| Formula | Space group | System | Functional | Remark | Result | observed |
|---|---|---|---|---|---|---|
| monoclinic Sn2STe | #12 | on the lattice of Pb2STe | PBE | doubtful: so small a gap may close between the k-points | theoretical VBM–CBM gap 0.1 eV | - |
| h-boron nitride | - | +1.2% biaxial strain in the (0001) plane | rev-vdW-DF2 | - | atomic volume 9 Å3/atom | unstrained BN (P63/mmc): volume 9.04 Å³/atom (diffraction) |